Simulation summary

formula  symmetry  case  theory  remark  result  experiment
InSnSr  P6_3mc, hexagonal  -  PET-OMat-S (machine-learned potential)  -  lowest optical phonon at the zone centre (negative if imaginary) 63.47 cm⁻¹  -
V2CPb  P63/mmc  -  PET-OMat-S (machine-learned potential)  -  elastic constant C44 49.94 GPa; Poisson's ratio (Hill average) 0.283; longitudinal speed of sound in a polycrystal 4.479 km/s; transverse speed of sound in a polycrystal 2.463 km/s; elastic Debye temperature 335.2 K  -
H5IrSr2  I4mm, tetragonal  +1.2% uniaxial strain along [001]  HSE06  -  mean transverse strain -0.239 %  -
AsGa3S3Sb2Zn3  Cm, monoclinic  -  SCAN+rVV10  doubtful: it includes the strain energy of another functional's geometry  energy of mixing from ZnGaAsS and ZnGaSbS in the R3m structure 3.007 meV/atom  -
TaPt  P4/nmm  +1.5% biaxial strain in the (100) plane  HSE06  -  theoretical band gap 0.00 eV  unstrained TaPt (phase not stated): band gap 0 eV (a metal, no gap)
wurtzite ZnO  P63mc  +1.6% biaxial strain in the (10-10) plane, other dimensions held  Tersoff (force field)  -  energy relative to the unstrained cell 5.987 meV/atom; mean in-plane stress, positive in tension 4.886 GPa  -
rock-salt ScN  Fm-3m  -3% biaxial strain in the (110) plane  LAK  -  volume 11.2 Å³ per atom  unstrained ScN (Fm-3m): volume 11.46 Å³/atom (diffraction)
Al2SSe2  Cm, monoclinic  -  HSE06+D3(BJ)  -  theoretical band gap 2.89 eV  -
La2YCl3  C2/m  -  rVV10  -  bulk modulus 24 GPa  -
NiAs-type PtSn  P6_3/mmc, hexagonal  -1.5% biaxial strain in the (0001) plane  r²SCAN  -  lowest optical phonon at the zone centre (negative if imaginary) 82.18 cm⁻¹  -
CrF6Rb  R-3, rhombohedral  -  r²SCAN  -  lowest optical phonon at the zone centre (negative if imaginary) -406.6 cm⁻¹  -
Hf4RhCd  P4/mmm  -  TPSS  -  density of states within about 0.2 eV of the Fermi level 0.680 states/eV per atom  -
In5GaN6  P2/m  -  PBEsol  -  bulk modulus 182 GPa  -
FrScSe2  P6_3/mmc, hexagonal  -  DD-PBE0  -  theoretical band gap 2.40 eV  -
Na2S2O5  P21/m  -  BLYP  -  electron effective mass 1.76 electron masses  -
delafossite CoO2Pd  -  -  r²SCAN  -  volume 10.2 Å³ per atom  -